| compound | space group | system | experiment | functional | remark | net magnetic moment μ [μB per atom] |
|---|---|---|---|---|---|---|
| monoclinic AlCo2Cu5 | C2/m | - | - | PBEsol | - | 0.22 |
| AlB2-type chromium diboride | P6/mmm | - | - | TPSS | - | 0.46 |
| cubic Ba2UCoO6 | Fm-3m | - | - | PBEsol+U | - | 0.30 |
| tetragonal Mn2RuAuSb2 | P-4m2 | +3% strain applied along the [110] axis | - | LDA | - | 1.18 |
| tetragonal C4H12Br2CuN20 | P4nc | - | - | LDA | - | 0.03 |
| tetragonal Fe2WCSn | P4/mmm | under biaxial strain of +2% in the (001) plane | - | r²SCAN+rVV10 | - | 0.80 |
| monoclinic Hf2MnTe4 | C2/m | - | - | PBEsol | - | 0.54 |
| TaRhCoZn | F-43m | - | - | BLYP | - | 0.04 |
| Cu2ZnVS4 | I-4 | - | - | r2SCAN | - | 0.12 |
| RbEuSe2 | R-3m | - | - | MVS | - | 1.50 |
| tetragonal CrPt3 | I4/mmm | AFM, alternating (100) planes | CrPt3 (Pm-3m): net moment = 0.63 μB/atom (from the magnetisation, on an annealed alloy) | PBEsol | - | 0.00 |
| monoclinic Ni5Sn | C2/m | ferromagnetically ordered | - | BEEF-vdW | - | 0.10 |
| trigonal Na2IrF6 (disodium hexafluoroiridate) | P-31m | at 15 GPa | - | r²SCAN+rVV10 | - | 0.11 |
| tetragonal VMnNi2 | I4/mmm | - | - | PBEsol+SOC | doubtful | 0.54 |
| tetragonal LaMnNP | P4/nmm | - | - | PBEsol | - | 0.36 |
| Ruddlesden–Popper SRO327 | I4/mmm | under biaxial strain of -0.8% in the (001) plane | - | r2SCAN | - | 0.34 |